## NdNi4Al6 (P-6m2)
r2SCAN results
density: 5.53 g/cm³
decomposition energy ΔE_d (compound minus competing phases): 52 meV per atom
density of states at the Fermi energy: 0.49 per eV per atom

## MnP-type PdSn
r2SCAN results
density: 9.60 g/cm³
decomposition energy ΔE_d (compound minus competing phases): -45 meV per atom
cohesive energy per atom: 4.16 eV/atom
density of states at the Fermi energy: 0.24 per eV per atom

## ScV2O6 (Cm), element: V
PBEsol+U+V (U and V by linear response) results
maximum local magnetic moment (PBEsol+U+V): 0.71 μB

## mullite-type Al5BO9, (0 1 0) surface plane
r2SCAN results
surface formation energy: 1.47 J m-2

## CuGaSTe (#9)
HSE06 results
calculated E_g: 1.65 eV

## ZrPt8 (I4/mmm)
r2SCAN results
heat of formation: -0.54 eV/atom

## AsS3Sc4 (#139)
r²SCAN+rVV10 results
heat of formation: -2.03 eV/atom

## MnPd2 (#62), (0 1 0) surface plane
r2SCAN results
surface formation energy: 1.69 J m-2

## MoP2 (#36), (0 6 1) surface plane
r2SCAN results
surface formation energy: 1.73 J m-2

## Li3Co2Ga3 (P-62m)
r2SCAN results
density: 5.33 g/cm³
cohesive energy per atom: 3.04 eV/atom

## O3P4S6 (#11), (1 0 0) surface plane
r²SCAN+D4 results
surface formation energy: 0.12 J m-2

## ordered GaSb0.5As0.5 (#122)
r²SCAN+rVV10 results
density: 5.51 g/cm³
decomposition energy ΔE_d (compound minus competing phases): 17 meV per atom
cohesive energy per atom: 3.29 eV/atom

## cubic H6K2Si
HSE06 results
calculated E_g: 3.11 eV

## hexagonal GaMnPt (#194)
r2SCAN results
cell volume per atom: 15.1 Å³ per atom
experiment: volume = 15.08 Å³/atom (diffraction)

## InMg2 (#189), (10-10) surface plane
r2SCAN results
surface formation energy: 0.66 J m-2

## BaMg2O3 (#164)
r2SCAN results
calculated E_g: 1.91 eV

## AlSc5Se4 (#87), compare: mixture
BEEF-vdW results
DFT formation energy E_form (BEEF-vdW): -1.298 eV/atom
standard deviation σ_BEEF of the formation energy E_f: 0.152 eV/atom
ensemble spread of the energy of decomposition into competing phases: 36 meV per atom
ensemble fraction with E < E(competing-phase mixture): 4 %

## Cd7Zr (#225), (1 1 0) surface plane
r2SCAN results
surface formation energy: 0.84 J m-2

## RhTe2Zr6 (#189)
derived from VASP (r²SCAN) and from the RPA on formation and cohesion (on r²SCAN's orbitals) results
RPA formation energy minus that of the density functional: 0.017 eV/atom

## Mo2O3 (#167)
r²SCAN+U results
density: 6.62 g/cm³
decomposition energy ΔE_d (compound minus competing phases): -79 meV per atom

## johannsenite (CaMnO6Si2)
r²SCAN+U results
bulk modulus: 107 GPa
experiment: bulk modulus = 97.3 GPa (single crystal, high-pressure single-crystal X-ray diffraction)

## CeO3V (#62)
r2SCAN results
cell volume per atom: 11.9 Å³ per atom
experiment: volume = 11.87 Å³/atom (diffraction)

## Zn11Zr3 (#71), (0 1 1) surface plane
r2SCAN results
surface formation energy: 1.52 J m-2

## VMo3 (Fm-3m)
r2SCAN results
shear modulus G: 109 GPa
tensile modulus: 287 GPa